Within r²SCAN, ScRbSi in P4/nmm is found to have a formation energy of -0.34 eV per atom.

Within r2SCAN+rVV10, Rb2SiP2 in Ibam is found to have a lowest optical vibration at Γ of 61 cm⁻¹ and a highest vibration at Γ, with the longitudinal shift of 490 cm⁻¹.

GeH3F in Cmc2_1 was studied in r2SCAN+rVV10, where its highest vibration at Γ, without the longitudinal shift equals 2232 cm⁻¹.

MgLu2Se4 in R-3m (temperature: 300, bands: hse06, carriers: holes, doping: 19) was studied in AMSET (r2SCAN's bands fitted to HSE06's, with spin-orbit coupling), where its Seebeck coefficient with 10¹⁹ holes per cm³ at 300 K by AMSET equals 292 μV/K.

ordered K0.25Na0.75S in P-6m2 was studied in r²SCAN, where its formation energy equals -1.02 eV per atom.

SnSi in F-43m was studied in r2SCAN+rVV10, where its density equals 4.52 g/cm³, its energy above competing phases equals 146 meV/atom and its cohesive energy equals 4.00 eV/atom.

AgLiBr2 in P4/mmm was studied in r2SCAN+rVV10, where its volume equals 22.6 Å³ per atom.

Within r2SCAN+rVV10, averaged at 300 K, SnPbRb2Br6 in Fm-3m is found to have a mean hole mass of 0.11 mₑ.

Ga2Ti2C in P6_3/mmc was studied in GGA-PBEsol, where its magnetic moment equals 0.00 μB per atom.

Within r2SCAN+rVV10, TiNa2Se3 in C2/m is found to have a volume of 22.1 Å³ per atom.

ordered Ga0.5Al0.5Cl2 in Pnma was studied in r2SCAN+D4, where its volume equals 27.5 Å³ per atom.

Within r²SCAN, CaNbOF5 in I4mm is found to have a volume of 18.6 Å³ per atom.

Ga2CaN2 in R-3m was studied in an optimally tuned hybrid (PBE-based), where its tuned share of exact exchange at short range equals 16.5 % and its spread of the Wannier function that it's tuned on equals 1.91 Å².

Within rev-vdW-DF2, Cu2KS2 in Imm2 is found to have a formation energy of -0.54 eV per atom.

Within r²SCAN, ZrNCl in P4/nmm is found to have a formation energy of -1.92 eV per atom.

Within vdW-DF3-opt2, PClO3 in P2_1 is found to have a calculated least direct gap of 2.94 eV.

Within r2SCAN+rVV10, CsHgBi in P63/mmc is found to have a formation energy of -0.41 eV per atom.

BaUO4 in R-3m was studied in r²SCAN, where its calculated band gap equals 2.12 eV.

AlLuF6 in P2_1/c was studied in r²SCAN, where its formation energy equals -4.10 eV per atom.

Experimentally, YTe (Fm-3m) has a volume of 28.30 Å³/atom (diffraction). YTe in Pm-3m was studied in GGA-PBEsol, where its volume equals 25.9 Å³ per atom.

HfLiKS3 in Cmcm was studied in r2SCAN+rVV10, where its magnetic moment equals 0.00 μB per atom.

Within r²SCAN, Li2AgBi in Fm-3m is found to have a formation energy of -0.36 eV per atom.

Within PBEsol, from the optical spectrum, CdTaS2 in P63/mmc (wavelength: 633, thickness: 200) is found to have a plasma energy of the free electrons of 4.06 eV.

Within the Wannier-Mott model (on r2SCAN's masses and permittivity), chalcopyrite CuAlSe2 in I-42d is found to have a radius of the exciton by the Wannier-Mott model of 31.1 Å and a binding energy of the exciton by the Wannier-Mott model of 0.034 eV.

Cu3NaK2As2 in R-3m (temperature: 600, bands: hse06, doping: 20) was studied in Boltzmann transport at a constant relaxation time (r2SCAN's bands fitted to HSE06's, with spin-orbit coupling), where its Seebeck coefficient with 10²⁰ electrons per cm³ at 600 K from the bands alone equals -199 μV/K, its conductivity mass with 10²⁰ electrons per cm³ at 600 K equals 0.42 mₑ, its complexity factor with 10²⁰ electrons per cm³ at 600 K equals 3.8, its peak power factor with electrons at 600 K for 10 fs equals 30.0 μW/(cm K²), its peak power factor with electrons at 600 K for 10 fs along the best axis equals 35.6 μW/(cm K²) and its ratio of the best axis's peak power factor with electrons at 600 K to the worst axis's at that doping equals 1.9.

TiLa2O4S in Imm2 was studied in r²SCAN, where its calculated Kane energy of the transition across the least direct gap equals 0.08 eV.

Within r²SCAN, Pd3MgH in Pm-3m is found to have a highest vibration at Γ, without the longitudinal shift of 421 cm⁻¹, a lowest optical vibration of 119 cm⁻¹ and a frequency of H with the other atoms held of 411 cm⁻¹.

Within G₀W₀@r2SCAN, UK2O4 in I4/mmm is found to have a calculated band gap by G0W0 of 5.00 eV.

Cd2CaTeO6 in P2_1/c was studied in r²SCAN, where its density-of-states mass of the electrons equals 0.30 mₑ, its electron mass in the lightest direction equals 0.30 mₑ, its electron mass in the heaviest direction equals 0.31 mₑ, its electrons' distance to the next band at their edge equals 2.14 eV, its density-of-states mass of the holes equals 17.20 mₑ and its hole mass in the lightest direction equals 6.44 mₑ.

Experiment gives TaCaN2 (R-3m) a formation enthalpy of -1.668 eV/atom (powder, high-temperature oxide melt drop solution calorimetry). TaCaN2 in Pmmn was studied in r²SCAN, where its formation energy equals -1.35 eV per atom.

Within r²SCAN, VW2B4 in Immm is found to have a largest atomic moment of 0.45 μB, a magnetisation of 0.00 T, a size of the spin polarisation at Fermi level of 0.0 % and a lead of parallel spins over the best other order of -9 meV per magnetic atom.

TaRu2Ge in Fm-3m was studied in GGA-PBEsol, where its density equals 13.07 g/cm³ and its states at Fermi level equals 1.35 per eV per atom.